Benchmark for perovskite YTiO3

Curie temperature. Calculations give 133 K with r²SCAN fit to orders, Monte Carlo and 55 K with r²SCAN+U. Measurements give 30 K (GdFeO3 type, approximate) and 26.8 K (by capacitive dilatometry, on a single crystal).

Static dielectric constant. Calculations give 19.7 with PBEsol+U. Measurements give 13.7 (orthorhombic GdFeO3-type perovskite, single crystal, along c, 25 K, far-infrared spectroscopic ellipsometry), 13.6 (orthorhombic GdFeO3-type perovskite, single crystal, along a, 25 K, far-infrared spectroscopic ellipsometry) and 17.7 (orthorhombic GdFeO3-type perovskite, single crystal, along b, 25 K, far-infrared spectroscopic ellipsometry).

Volume. Calculations give 11.5 Å³/atom with DFT-r2SCAN, 11.9 Å³/atom with revPBE, 11.77 Å³/atom with r²SCAN+U, at 300 K with vibrations, 11.49 Å³/atom with rev-vdW-DF2, 11.62 Å³/atom with r²SCAN+U, 11.5 Å³/atom with PBE0, 10.92 Å³/atom with DFT (LDA), 11.52 Å³/atom with r²SCAN+U+rVV10, 11.5 Å³/atom with DFT-HSE06, 11.41 Å³/atom with r²SCAN+rVV10, 11.42 Å³/atom with optB86b-vdW, 11.46 Å³/atom with SCAN, 11.68 Å³/atom with DFT-PBE and 11.27 Å³/atom with DFT-PBEsol. Measurements give 11.47 Å³/atom (127 K, diffraction).